Te (Pm-3m, no. 221); MS2; density of states within about 0.2 eV of the Fermi level: 0.588 states/eV per atom; mean Fermi velocity: 15.29 10⁵ m/s
ScIrCoSn (F-43m); SevenNet-l3i5 (machine-learned potential); lowest optical phonon at the zone centre (negative if imaginary): 63.13 cm⁻¹
MgSc3In2 (P-3m1); r2SCAN meta-GGA; energy of formation: -0.4 eV per atom
Cs$_3$Bi$_2$Cl$_9$ (P321, no. 150), Sb-for-Bi substitution (Sb$_{\mathrm{Bi}}$), 1 out of 4; HISS; theoretical widest gap near the Fermi level: 4.164 eV; theoretical gap between filled and empty levels: 4.164 eV [experiment: undoped Cs3Bi2Cl9 (Pnma): optical gap 3.28 eV (spectroscopic ellipsometry)]
TaNb$_2$, (001)-cut slab, ~10 Å thick, outermost Nb replaced by Ni; HSE12; density of states within about 0.2 eV of the Fermi level: 0.836 states/eV per atom
TiS2 (I41/amd); DFT (PBEsol); lattice constant a: 6.812 Å; lattice constant c: 9.583 Å
Ti$_2$InS (R-3m, no. 166), Hf-for-Ti substitution (Hf$_{\mathrm{Ti}}$), 1 out of 14; r2SCAN meta-GGA; density of states within about 0.4 eV of the Fermi level: 0.786 states/eV per atom
MgSc$_5$CuNi$_5$ (Cm, no. 8); HSE06 hybrid DFT; density of states within about 0.4 eV of the Fermi level: 0.499 states/eV per atom; energy of mixing from MgSc5Cu6 and MgSc5Ni6 in the Immm structure: 2.186 meV/atom
BaY$_4$In$_5$ (110) (P4/mmm, no. 123), t$_{film}$ = 8.0 Å; r2SCAN meta-GGA; surface energy: 0.8 J/m²
ordered In$_{0.8}$Al$_{0.2}$Sb (100) (I-4m2, no. 119), t$_{film}$ = 9.1 Å; BEEF-vdW (remark: doubtful: it includes the strain energy of another functional's geometry); surface energy: 0.4 J/m²
Sn$_3$GeSi$_2$ (010) (Cm, no. 8), 8.5 Å layer with hydrogen surface passivation; r2SCAN meta-GGA; surface energy relative to the bulk and H2 molecules: 0.266 J/m²
Co2Ni2Si3Ge5 (Cm), neutral Ge vacancy (next to 2 Co, 2 Ge, 2 Ni and 5 Si), 36-atom cell; HISS; density of states within about 0.4 eV of the Fermi level: 0.212 states/eV per atom
Sr3P2 (P-3m1), (10-10) surface, 17.6 Å film; DFT-LDA; work function: 3.8 eV
K$_2$Ti$_2$O$_5$ (010) (C2/m, no. 12), t$_{film}$ = 3.8 Å; r2SCAN meta-GGA; surface energy: 0.6 J/m²
MgAgF4 (P21/c), (001) surface, 10.8 Å film; DFT-LDA; work function: 7.3 eV
Ga$_7$P$_2$AsSb$_4$ (R3m, no. 160), neutral P vacancy (V$_{\mathrm{P}}$) (site 2 of 2), 42-atom supercell, elemental reference states; DFT (PBEsol) (remark: doubtful: it relaxed to a cell whose proportions differ from the given one's by over 8%); defect formation energy: 2.0 eV